Calculated properties

When BeO in Pm$\bar{3}$n is calculated with PET-OMAD-S (machine-learned potential), the V/N is 8.4 Å³/atom. Experiment gives BeO (P63mc) a volume of 6.90 Å³/atom (diffraction).
When rock-salt HfN in Fm$\bar{3}$m (+1.6% [111] uniaxial strain, lateral dimensions fixed) is calculated with DFT (PBEsol), the ρ(300 K) is 12.0 μΩ·cm. As measured, unstrained HfN (rock-salt, Fm-3m) has a resistivity of 33 μΩ cm (bulk, approximate).
When Au$_4$PSi in R$\bar{3}$m is calculated with hybrid DFT (HSE06), the E$_f$ is 0.18 eV/atom.
When Fe$_4$MgV in F$\bar{4}$3m (lattice parameters set to MgTiFe$_4$ values) is calculated with PET-OMat-S (machine-learned potential) (remark: without LO-TO splitting), the highest Γ-point phonon frequency is 358 cm^-1.
We ran DFT-LDA on Cs$_2$Na$_2$Te$_4$Ti in C222 (remark: doubtful) and found that its mean high-frequency relative permittivity is 4.512 and its polarization-averaged long-wavelength refractive index is 2.124.
We ran DFT (r2SCAN) on SnGe in P-6m2 (+1.5% uniaxial strain along [0001], other dimensions held) and found that its average nearest-neighbor distance is 2.581 angstrom, its min. Ge–1NN distance is 2.502 angstrom and its longest Ge–neighbour distance in the first coordination sphere is 2.660 angstrom.
We ran r²SCAN+rVV10+SOC on Cd3HgS2Te2 in P3m1 (-1% uniaxial strain along [0001]) and found that its calculated energy band gap is 0.00 eV.
When MoSi$_2$Ti in Pmn2$_1$ is calculated with TM, the E$_f$ is -0.66 eV/atom.
When AlCoIrTi in Pmmm (lattice parameters set to TiCoNiAl values) is calculated with PBEsol+SOC, the density of states within about 0.2 eV of the Fermi energy is 0.625 states/eV per atom, the maximum site-projected spin moment is 0.615 μB and the maximum absolute site-resolved orbital moment m$_{orb}$ is 0.017 μB.
When SnTe in R$\bar{3}$m is calculated with r²SCAN+rVV10 (remark: without LO-TO splitting), the highest Γ-point phonon frequency is 170 cm^-1.
We ran DFT (PBEsol) on Ti2Mn3Fe in R-3m and found that its total magnetic moment per atom is 0.44 Bohr magnetons per atom.
When CdZn4SSe4 in I-4m2 is calculated with MS1 (remark: doubtful: it includes the strain energy of another functional's geometry), the E$_f$ is -0.67 eV/atom.